Calculations on Zr₅TaC₄ (P3m1) (under 1.5 GPa pressure) with PW91 yield a DOS within ~0.2 eV of EF of 0.527 states/eV per atom.
Calculations on ordered Sn₀.₅Si₀.₅O₂ (Cc) (+2.4% strain along the [010] axis, no transverse cell relaxation) with rigid-ion Morse (force field) (remark: doubtful: it relaxed to a cell whose proportions differ from the given one's by over 8%) yield an elastic strain energy of 2.433 meV per atom and a uniaxial stress (tension positive) of 1.941 GPa.
Calculations on ordered CuI₀.₂₅Cl₀.₇₅ (P4̄3m) (-3% (111) biaxial strain) with DFT (r2SCAN) (remark: without LO-TO splitting) yield a highest optical phonon frequency at Γ of 237 cm-1.
With PET-MAD-S 1.6 (machine-learned potential), we obtain for AgTe3 (R3m) an E_form of 0.10 eV per atom.
Calculations on Sc₂GeSiO₇ (Cm) (+0.8% (001) biaxial strain) with DFT (PBEsol) yield a mean atomic volume of 12.0 A^3/atom.
With DFT (r2SCAN), we obtain for an atomically thin sheet of NiClI a magnetization M of 0.67 μB per atom.
With HSE06@PBE, we obtain for monoclinic ZrO₂ (P2₁/c) (-0.75% (010) biaxial strain) a theoretical band gap Eg of 5.74 eV. In the lab, unstrained ZrO2 (monoclinic, P21/c) shows a band gap of 5.83 eV (direct).
Calculations on zinc-blende AlP (F4̄3m) (+1.5% (001) biaxial strain) with DFT (r2SCAN) yield a lowest optical-branch frequency at the BZ center (negative for an imaginary mode) of 428.0 cm-1.
With hybrid DFT (HSE06), we obtain for Bi3Te2Se (P3m1) (-4.5% uniaxial strain along [1-100], other dimensions held) (remark: doubtful: the gap is so narrow that the bands may be crossed or inverted) a theoretical lowest direct band-gap energy E_dir of 0.392 eV.
With AM05, we obtain for Au (Fm3̄m) a bulk modulus B0 of 174 GPa. As measured, it has a bulk modulus of 165 GPa.
With PET-OMat-S (machine-learned potential), we obtain for CrTiCN (Cm) a bulk modulus B0 of 219 GPa.
Calculations on 3C-SiC with rSCAN yield a mean atomic volume of 10.3 A^3/atom. In the lab, it shows a volume of 10.35 Å³/atom (diffraction).
Calculations on SnSi₂O₆ (C222) (under 7.5 GPa pressure) with DFT (r2SCAN) yield an electron band mass of 0.62 mₑ.
With DFT (r2SCAN), we obtain for FeNbO4 (F222) a magnetization M of 0.00 μB per atom.
With DFT (PBE), we obtain for SrCaNCl (R3m) a static dielectric constant of 15.4.
With DFT (PBE), we obtain for MgZnB4C4 (P2/m) a mean atomic volume of 9.4 A^3/atom.